At the r2SCAN level, Mg$_4$Au$_2$In in R$\bar{3}$m shows a lattice parameter a of 4.661 Å, a lattice parameter c of 22.59 Å, a volumetric mass density of 7.105 g/cc, a nearest-neighbor distance averaged over all atoms of 2.759 Å and a shortest interatomic distance d$_{min}$ of 2.708 Å.
According to r2SCAN, P$_{O}$ (next to 3 Mg and 1 Zn) in ordered Mg$_{0.5}$Zn$_{0.5}$O in Pmc2$_1$ (1 out of 16) has a lattice parameter a of 3.251 Å, a unit cell dimension b of 11.61 Å, a lattice parameter c of 5.231 Å, an average of the 4 shortest interatomic distances from the doping site of 2.367 Å and a relative change in volume per atom of 4.419 %.
At the r2SCAN level, In$_5$Ga$_2$P$_2$As$_5$ in Cm shows a lattice parameter a of 7.257 Å, a unit cell dimension b of 4.190 Å and a lattice parameter c of 24.12 Å.
According to r2SCAN, Ti$_4$AlC$_2$S in P$\bar{6}$m2 has a lattice parameter a of 3.129 Å and a lattice parameter c of 12.45 Å.
At the r2SCAN level, RhIrB$_2$O$_6$ in R$\bar{3}$ shows a lattice parameter a of 4.669 Å and a lattice parameter c of 14.49 Å.
At the HSE06 level, BaGa$_2$O$_4$ in Cc shows a lattice parameter a of 7.466 Å, a unit cell dimension b of 13.54 Å and a lattice parameter c of 5.865 Å.
According to r2SCAN, Rb$_2$Zn$_3$O$_4$ in C2/c has a lattice parameter a of 15.21 Å, a unit cell dimension b of 6.492 Å and a lattice parameter c of 5.737 Å.
According to HSE06, GaAl$_2$AsSb$_2$ in I$\bar{4}$m2 has a lattice parameter a of 4.248 Å, a lattice parameter c of 17.93 Å, a volumetric mass density of 4.539 g/cc, a nearest-neighbor distance averaged over all atoms of 2.576 Å and a shortest interatomic distance d$_{min}$ of 2.518 Å.
According to HSE06, Na2CdSnBr6 in R3 has a lattice parameter a of 7.381 Å and a lattice parameter c of 19.91 Å.
According to HSE06+D3, InSbS2Se in P21/m has a lattice parameter a of 6.466 Å, a unit cell dimension b of 5.315 Å, a lattice parameter c of 7.913 Å, a volumetric mass density of 4.660 g/cc, a nearest-neighbor distance averaged over all atoms of 2.497 Å and a conventional unit-cell parameter β of 95.72 deg.
According to r2SCAN, ScPO$_4$ in Cmcm has a lattice parameter a of 5.295 Å, a unit cell dimension b of 8.002 Å, a lattice parameter c of 6.687 Å, a volumetric mass density of 3.280 g/cc, a nearest-neighbor distance averaged over all atoms of 1.616 Å and an avg. distance from P to its 4 NNs of 1.537 Å. When ScPO4 (tetragonal, I41/amd) is measured, the density is 3.7 g/cm³.
According to r2SCAN, Hf substituting for Ga in α-Ga2O3 in R-3c (6.25% Hf) has a lattice parameter a of 5.044 Å, a lattice parameter c of 13.60 Å, an average of the 6 shortest interatomic distances from the doping site of 2.079 Å and a relative change in volume per atom of 3.644 %.
According to r2SCAN, Sb substituting for Se (next to 6 Ge) in SnGe5Se3Te3 in Cm (1 in 9) has a lattice parameter a of 14.76 Å, a unit cell dimension b of 4.071 Å, a lattice parameter c of 12.13 Å, an average of the 6 shortest interatomic distances from the doping site of 2.922 Å and a relative change in volume per atom of -0.992 %.
At the r2SCAN level, As substituting for Si in LaPdSi in P63/mmc (1 in 8) shows a lattice parameter a of 4.263 Å, a lattice parameter c of 8.604 Å, an average of the 3 shortest interatomic distances from the doping site of 2.526 Å and a relative change in volume per atom of 0.044 %.
At the r2SCAN level, SrZn$_{11}$ in I4$_1$/amd shows a lattice parameter a of 10.59 Å and a lattice parameter c of 6.815 Å. In experiments on SrZn11 (I41/amd), a = 10.749, c = 6.899 Å (298 K, diffraction).
According to PBEsol, Ni substituting for Fe in Sc2FeC2 in C2/m (1 in 6) has a lattice parameter a of 10.15 Å, a unit cell dimension b of 4.603 Å, a lattice parameter c of 6.229 Å, an average of the 3 shortest interatomic distances from the doping site of 1.907 Å and a relative change in volume per atom of 0.269 %.
At the HSE06 level, S substituting for O (site 1 of 2) in NaBaBO3 in C2/m (1 in 24) shows a lattice parameter a of 9.681 Å, a unit cell dimension b of 5.603 Å, a lattice parameter c of 6.316 Å, a mean dopant–nearest-neighbour distance of 1.861 Å and a relative change in volume per atom of 3.854 %.
According to r2SCAN+rVV10, I$_{S}$ (site 1 of 4) in 6R-TaS$_2$ (x_I = 6.25%) has a lattice parameter a of 3.373 Å, a lattice parameter c of 36.78 Å, an average of the 3 shortest interatomic distances from the doping site of 2.868 Å and a relative change in volume per atom of 4.009 %.
At the r2SCAN level, Y$_2$Cr$_2$C$_3$ in C2/m shows a lattice parameter a of 10.38 Å, a unit cell dimension b of 3.378 Å and a lattice parameter c of 5.547 Å.
According to r2SCAN, Co3NiCu2 in Pm has a lattice parameter a of 3.504 Å, a unit cell dimension b of 3.554 Å, a lattice parameter c of 5.593 Å, a volumetric mass density of 9.100 g/cc, a nearest-neighbor distance averaged over all atoms of 2.457 Å and an avg. distance from Ni to its 12 NNs of 2.506 Å.
According to r2SCAN, Lu$_{Sn}$ in α-PbO2-type SnO$_2$ (x_Lu = 25%) has a lattice parameter a of 4.816 Å, a unit cell dimension b of 5.839 Å, a lattice parameter c of 5.318 Å, an average of the 6 shortest interatomic distances from the doping site of 2.199 Å and a relative change in volume per atom of 5.022 %.
At the r2SCAN level, Tl$_4$SiS$_4$ in Cc shows a lattice parameter a of 12.73 Å, a unit cell dimension b of 11.42 Å, a lattice parameter c of 7.665 Å and a conventional unit-cell parameter β of 113.6 deg. Measurements on it find a = 12.518, b = 11.241, c = 7.567 Å (crystal structure determination by diffraction, on the paper's own axes).
At the r2SCAN level, Sc$_5$PtNi$_4$ in P4/mmm shows a lattice parameter a of 3.190 Å, a lattice parameter c of 15.76 Å, a volumetric mass density of 6.777 g/cc, a nearest-neighbor distance averaged over all atoms of 2.745 Å and a shortest interatomic distance d$_{min}$ of 2.734 Å.
At the HSE06+D3 level, Mg substituting for Hf in HfS3 in P21/m (25% Mg) shows a lattice parameter a of 5.123 Å, a unit cell dimension b of 3.590 Å and a lattice parameter c of 9.438 Å.
At the r2SCAN level, TiMo$_5$IrAg in Pmm2 shows a lattice parameter a of 5.002 Å, a unit cell dimension b of 5.016 Å and a lattice parameter c of 4.978 Å.
According to r2SCAN, Sb substituting for Ge (site 6 of 8) in SnGe2 in Cm (1 in 24) has a lattice parameter a of 15.77 Å, a unit cell dimension b of 4.263 Å, a lattice parameter c of 10.08 Å, an average of the 4 shortest interatomic distances from the doping site of 2.699 Å and a relative change in volume per atom of 1.676 %.
At the r2SCAN level, Hf$_{Mg}$ in chalcopyrite MgSiAs$_2$ in I$\bar{4}$2d (1 out of 10) shows a lattice parameter a of 5.916 Å, a lattice parameter c of 10.76 Å, an average of the 4 shortest interatomic distances from the doping site of 2.616 Å and a relative change in volume per atom of 0.629 %.
At the r2SCAN level, MgRh$_3$Zn$_2$O$_8$ in R$\bar{3}$m shows a lattice parameter a of 6.055 Å and a lattice parameter c of 14.33 Å.
According to r2SCAN, As substituting for Te in CdZn3S2Te2 in P-4m2 (1 in 8) has a lattice parameter a of 4.092 Å, a lattice parameter c of 11.81 Å, an average of the 4 shortest interatomic distances from the doping site of 2.498 Å and a relative change in volume per atom of -1.751 %.
According to r2SCAN, Mo$_5$Ir$_4$Rh in P4/mmm has a lattice parameter a of 2.748 Å, a lattice parameter c of 19.48 Å, a volumetric mass density of 15.26 g/cc, a nearest-neighbor distance averaged over all atoms of 2.747 Å and a shortest interatomic distance d$_{min}$ of 2.746 Å.
According to r2SCAN, Rb$_2$TcBr$_2$I$_4$ in C2/m has a lattice parameter a of 13.08 Å, a unit cell dimension b of 7.975 Å, a lattice parameter c of 8.146 Å, a volumetric mass density of 4.636 g/cc, a nearest-neighbor distance averaged over all atoms of 2.837 Å and a conventional unit-cell parameter β of 127.9 deg.
At the r2SCAN level, Mg$_{Mn}$ in Ti$_2$MnPd$_9$ in P4/mmm (1 out of 4) shows a lattice parameter a of 3.898 Å, a lattice parameter c of 11.72 Å, an average of the 12 shortest interatomic distances from the doping site of 2.798 Å and a relative change in volume per atom of 0.193 %.